DFT results

## ordered W0.5Mo0.5S0.75Se1.25 (P3m1), under biaxial strain of +1.5% in the (0001) plane
PET-OMat-S+D3(BJ) (machine-learned potential) results
V/N: 19 Å³ per atom

## ordered Sn0.5Ge0.5S1.5Se0.5 (P1), under biaxial strain of -1.5% in the (001) plane
DFT-PBEsol results
V/N: 26 Å³ per atom

## In2SeS (Cm)
PBE+D3(BJ) results
V/N: 25 Å³ per atom

## ordered Mg0.25Cd0.5Zn0.125Hg0.125Te (Imm2), under biaxial strain of -1% in the (001) plane
CHGNet 0.3.0 (machine-learned potential) results
V/N: 35 Å³ per atom

## Ga2InSbAs2 (P3m1)
DFT-PBEsol results
V/N: 26 Å³ per atom

## ScBN2 (Pna21)
DFT-PBE results
V/N: 9 Å³ per atom

## alpha-Ga2O3 (R-3c)
PET-OMAD-S (machine-learned potential) results
V/N: 10 Å³ per atom
expt.: Ga2O3 (C2/m): volume 10.44 Å³/atom (273 K, diffraction)

## LaTaO4 (C2/c)
DFT (r2SCAN) results
V/N: 14 Å³ per atom
expt.: LaTaO4 (Cmc21): volume 13.72 Å³/atom (diffraction)

## PbSiGe2 (P-4m2), under uniaxial strain of -0.5% in the [110] direction
DFT-PBEsol results
V/N: 26 Å³ per atom

## CsTlAs2F12 (P-1)
DFT-PBEsol results
V/N: 16 Å³ per atom

## Hf2Nb3 (Fmmm), under biaxial strain of -0.75% in the (100) plane
PET-OMat-S (machine-learned potential) results
V/N: 20 Å³ per atom

## ordered Ge0.25Si0.75O2 (P-4), under uniaxial strain of +1% in the [100] direction
rigid-ion Morse (force field) results
V/N: 18 Å³ per atom

## trigonal Te, under uniaxial strain of -0.5% in the [1-100] direction
SevenNet-0+D3(BJ) (machine-learned potential) results
remark: doubtful: this method may have relaxed the cell to another structure than the given one
V/N: 31 Å³ per atom
expt.: unstrained Te (P3121): volume 34.00 Å³/atom (diffraction)

## EuPdPb (Pnma)
PBE+U results
V/N: 26 Å³ per atom

## ordered Ga0.5Al0.5P0.25As0.75 (P-4m2), under biaxial strain of +0.5% in the (001) plane
PET-OMAD-S (machine-learned potential) results
V/N: 22 Å³ per atom

## wurtzite CuI
GFN1-xTB (tight binding) results
V/N: 30 Å³ per atom
expt.: volume 28.51 Å³/atom (diffraction)

## ordered CdSe0.75Te0.25 (Pmm2)
Stillinger-Weber (force field) results
V/N: 29 Å³ per atom

## Pt3PdGeSi3 (Pm)
DFT (LDA) results
V/N: 15 Å³ per atom

## Y2ScAlO6 (P-6m2)
MS2 results
V/N: 13 Å³ per atom

## NaCl-type NaI, under biaxial strain of -1% in the (111) plane
AM05 results
V/N: 34 Å³ per atom
expt.: unstrained NaI (Fm-3m): volume 33.90 Å³/atom (diffraction)

## Pb2HfZrO6 (I4/m)
SevenNet-0 (machine-learned potential) results
V/N: 14 Å³ per atom

## SrGa2 (P6/mmm), under uniaxial strain of -4.5% in the [1-100] direction
PET-MAD-S 1.6 (machine-learned potential) results
V/N: 25 Å³ per atom

## Pb2TiSnO6 (Fm-3m), -1% uniaxial strain along [110]
DFT-PBE results
V/N: 13 Å³ per atom

## Si5C (I-4m2), -1% uniaxial strain along [001]
Tersoff (force field) results
remark: doubtful: it relaxed to a cell whose proportions differ from the given one's by over 8%
V/N: 16 Å³ per atom

## Au4SnSb (R3), P = 4 GPa
PET-MAD-S 1.6 (machine-learned potential) results
V/N: 20 Å³ per atom

## β-LiPb
DFT (r2SCAN) results
V/N: 22 Å³ per atom
expt.: volume 21.84 Å³/atom (diffraction)

## CaZn3Te4 (Amm2)
MACE-MPA-0 (machine-learned potential) results
V/N: 35 Å³ per atom

## Ti2IrNiSi2 (Pmn21), under biaxial strain of +1.5% in the (100) plane
DFT (r2SCAN) results
V/N: 14 Å³ per atom

## CoNi2Cu2 (R3m)
EAM (force field) results
V/N: 11 Å³ per atom

## Sn2Si7C (P1)
DFT-PBEsol results
remark: doubtful: it relaxed to a cell whose proportions differ from the given one's by over 8%
V/N: 20 Å³ per atom

## ordered GeS0.5Te0.5 (Cm), under uniaxial strain of -1.5% in the [010] direction
PET-OMAD-S (machine-learned potential) results
V/N: 23 Å³ per atom

## tetragonal SrTiO3 (I4/mcm), under biaxial strain of -3.6% in the (001) plane
PET-OMat-S (machine-learned potential) results
V/N: 12 Å³ per atom
expt.: unstrained SrTiO3 (I4/mcm): volume 11.84 Å³/atom (diffraction)